Calculated properties

[r2SCAN] GeO6ScTa (space group P42nm): electron band mass = 1.12 m_0
[PET-OMat-S (machine-learned potential)] Ba2O7Os2 (space group Fd-3m): GH = 70.24 GPa, polycrystalline Young's modulus (Hill) = 183.9 GPa, C11 = 226.7 GPa, C12 = 127.2 GPa, C44 = 88.52 GPa, ν (Hill average) = 0.309
[r2SCAN] GeO2S2Sr2 (space group C2/m): density = 4.412 g/cc, nearest-neighbor distance averaged over all atoms = 2.197 Å, lattice parameter a = 11.52 Å, b-axis length = 3.757 Å, cell parameter along the c axis = 6.926 Å, angle between the a and c axes of the conventional cell = 120.2 °
[HSE06+BSE] trirutile MgO6Ta2, -1.5% uniaxial strain parallel to [110]: electron–hole binding energy of the lowest direct excitonic state = 0.457 eV, 589 nm refractive index with excitonic contributions included = 2.321; vs measured: unstrained MgO6Ta2 (P42/mnm): refractive index 2.07 (in the basal plane, direct focusing in a polarizing microscope)
[PET-OMat-S (machine-learned potential)] Gd2Mn2O7 (space group C2/m), -3.6% uniaxial strain parallel to [100]: E_strain = 5.362 meV atom⁻¹, uniaxial tensile stress (negative in compression) = -3.089 GPa
[GW (G₀W₀@HSE06)] 2H-SZn, initialized in the wurtzite phase: calculated minimum direct band gap = 3.886 eV; vs measured: band gap 3.91 eV (2H, 2 K, gap at Gamma)
[r2SCAN] Al4ZrTi2O12 (space group R-3), -3% uniaxial strain along [11-20] (remark: doubtful): electron band mass = 2.58 m_0
[PBEsol] Cr5CuSe8 (space group F-43m), biaxially strained by -1.2% in the (001) plane: magnetic moment = 1.07 μ_B/atom
[r2SCAN] AgAl2CuS3Te (space group Cm): configurational energy relative to the ordered P1 structure containing 67% unlike pairs = 16.32 meV atom⁻¹
[HSE06] Ag2In2MgSr (space group P-3m1): lowest zone-center optical phonon frequency (negative if imaginary) = 47.11 cm-1
[MACE-MPA-0 (machine-learned potential)] Mn5SeTe4 (space group I-4m2) (remark: not the ground state): C44 = 17.09 GPa, ν (Hill average) = 0.351, longitudinal sound velocity vl (polycrystalline) = 3.502 km s⁻¹, polycrystalline shear wave velocity = 1.679 km s⁻¹, θD from elastic constants = 177.7 K
[PET-MAD-S 1.6 (machine-learned potential)] As4HfPd4Zr2 (space group Pm), +0.75% uniaxial strain parallel to [001]: E_strain = 0.480 meV atom⁻¹, uniaxial tensile stress (negative in compression) = 1.069 GPa
[HSE06] Ba5BiO2P (space group Cm): calculated minimum direct band gap = 1.761 eV, median optical transition energy = 3.910 eV
[SevenNet-l3i5 (machine-learned potential)] Fe3Ni5 (space group Cmmm): formation energy per atom = -0.09 eV/atom
[PBEsol] YCoRuGe2 (space group I-4m2): calculated band gap Eg = 0.00 eV
[r²SCAN+D3(BJ)] Mo3Se8W (space group P-6m2): density = 7.395 g/cc, nearest-neighbor distance averaged over all atoms = 2.528 Å, lattice parameter a = 3.306 Å, cell parameter along the c axis = 26.18 Å, average of the 6 shortest interatomic distances from the W site = 2.531 Å
[mTASK] CsO2Cl (space group Cmcm), +1.5% biaxial strain in the (100) plane: hole conductivity effective mass (directional harmonic mean) = 3.037 m_0
[PBEsol] La2SiO2 (space group I4/mmm): lowest zone-center optical phonon frequency (negative if imaginary) = 119.5 cm-1
[PBEsol] Ba3Bi2As4 (space group C2/c): V/N = 33.4 A^3/atom
[PBEsol] LuMn6Se8 (space group Fm-3m), -1% uniaxial strain parallel to [111] (remark: not the ground state): lattice parameter a = 11.88 Å, density = 4.497 g/cc, nearest-neighbor distance averaged over all atoms = 2.506 Å, min. Se–1NN distance = 2.476 Å, largest Se–ligand distance in the first coordination shell = 2.489 Å, average strain perpendicular to the loading direction = 0.409 %
[HSE06] CaGe4O9 (space group C2), biaxially strained by +0.5% in the (010) plane: calculated band gap Eg = 5.10 eV
[PBEsol] orthorhombic Br3CsPb: calculated minimum direct band gap = 2.854 eV
[PET-OMat-S (machine-learned potential)] Nb2WRu4Co (space group C2/m): GH = 90.80 GPa, polycrystalline Young's modulus (Hill) = 242.7 GPa, ν (Hill average) = 0.337, longitudinal sound velocity vl (polycrystalline) = 5.620 km s⁻¹, polycrystalline shear wave velocity = 2.788 km s⁻¹, θD from elastic constants = 379.4 K
[r2SCAN] BaHfS4Sr (space group I4mm): V/N = 26.7 A^3/atom